Calculated properties

| Crystal | Space group | Case | Theory | Result | measured |
|---|---|---|---|---|---|
| tetragonal Ir10NiAg | I4/mmm, no. 139 | - | PET-OMat-S (machine-learned potential) | bulk modulus B 276 GPa | - |
| tetragonal CuHg2GaSe4 | I-4, no. 82 | under +0.75% shear between [110] and [001] | GAM | minimum optical phonon frequency ω_min at the Γ point (imaginary modes negative) 31.65 cm^-1 | - |
| orthorhombic PtTiGeSi | Pmn21, no. 31 | - | DFT-HSE06 | volume per atom 15.9 Å³ per atom | - |
| hcp Ru | P63/mmc, no. 194 | under uniaxial strain of +1.5% in the [0001] direction | DFT-HSE06 | minimum optical phonon frequency ω_min at the Γ point (imaginary modes negative) 199.7 cm^-1 | - |
| trigonal In3Al3NP5 | P3m1, no. 156 | under uniaxial strain of +1% in the [1-100] direction | rMS-RPBEl | volume per atom 21.8 Å³ per atom | - |
| tetragonal LiCuGa2Se4 | I-42m, no. 121 | in the unit cell of LiCuAl2Se4 | DFT-HSE06 | calculated bandgap 1.65 eV | - |
| monoclinic RbAsS2 | Cc, no. 9 | - | SCAN+rVV10 | average electron effective mass 1.43 m0 | - |
| W2B | I4/mcm | +4.5% uniaxial strain along [100] | DFT (LDA) | volume per atom 12.2 Å³ per atom | unstrained W2B (I4/mcm): volume 12.26 Å³/atom (diffraction) |